{"formula": "InGaAlN3", "sg": "P3m1", "xc": "GGA-PBE", "lowest optical phonon at the zone centre (negative if imaginary) [cm⁻¹]": 114.8, "mean electronic relative permittivity": 7.963, "long-wavelength refractive index (mean over directions)": 2.822}
{"formula": "ordered In0.5Ga0.5S", "sg": "R3m", "case": "+1% isotropic strain within the (0001) plane", "xc": "DFT-LDA", "mean electron effective mass [electron masses]": 0.12}
{"formula": "ordered In0.75Ga0.25P0.75Sb0.25", "sg": "Pm", "case": "[010] axis strained uniaxially by -0.5%", "xc": "GGA-PBEsol", "lattice constant a [Å]": 7.281, "lattice constant b [Å]": 4.157, "lattice constant c [Å]": 7.319, "density [g/cm³]": 5.001, "mean distance to the nearest neighbour [Å]": 2.500, "shortest distance from P to its first shell of neighbours [Å]": 2.407}
{"formula": "Ca2InTaO6", "sg": "P4/mmm", "xc": "r²SCAN+rVV10", "formation energy [eV per atom]": -2.81}
{"formula": "cubic Cu2Te", "xc": "RPBE", "volume [Å³ per atom]": 20.4}
{"formula": "MoSSe", "case": "isolated sheet, isotropic in-plane strain of +3%", "xc": "Stillinger-Weber (force field)", "energy relative to the unstrained cell [meV/atom]": 19.80, "mean in-plane stress, positive in tension [N/m]": 3.279}
{"formula": "cubic perovskite CsSnF3", "xc": "HSE06 hybrid DFT", "calculated band gap [eV]": 2.28}
{"formula": "Be5ZnO6", "sg": "Cm", "case": "+1% isotropic strain within the (001) plane", "xc": "SevenNet-0+D3(BJ) (machine-learned potential)", "energy relative to the unstrained cell [meV/atom]": 1.992, "mean in-plane stress, positive in tension [GPa]": 4.111}
{"formula": "CdSb", "sg": "Pbca", "expt.": "volume = 28.46 Å³/atom (diffraction)", "xc": "GGA-PBE", "volume [Å³ per atom]": 30.4}
{"formula": "Hf2ZrSe6", "case": "isolated sheet, isotropic in-plane strain of +1.5%", "xc": "GGA-PBEsol", "hole mass (harmonic mean over directions) [m_e]": 0.170, "energy relative to the unstrained cell [meV/atom]": 4.469, "mean in-plane stress, positive in tension [N/m]": 1.198}
{"formula": "Hf3ZrO8", "sg": "Pmm2", "xc": "r2SCAN meta-GGA", "volume [Å³ per atom]": 11.1}
{"formula": "ordered Mg0.375Cd0.375Zn0.25O", "sg": "Pmm2", "case": "-1.5% isotropic strain within the (001) plane", "xc": "r2SCAN meta-GGA", "hole mass (harmonic mean over directions) [m_e]": 1.916, "energy relative to the unstrained cell [meV/atom]": 4.553, "mean in-plane stress, positive in tension [GPa]": -4.373}
{"formula": "PbAl2HfO6", "sg": "R32", "xc": "GGA-PBE", "remark": "doubtful: it includes the strain energy of another functional's geometry", "formation energy [eV per atom]": -2.56}
{"formula": "SrCdSbF", "sg": "P4/nmm", "xc": "GGA-PBEsol", "remark": "doubtful", "hole mass (harmonic mean over directions) [m_e]": 0.282}
{"formula": "ordered Al0.5Ga0.5BN2", "sg": "P-42m", "xc": "MACE-MPA-0 (machine-learned potential)", "remark": "without LO-TO splitting", "highest zone-center phonon frequency [cm⁻¹]": 862}
{"formula": "Ga2NP", "sg": "P3m1", "xc": "SCAN", "formation energy [eV per atom]": -0.25}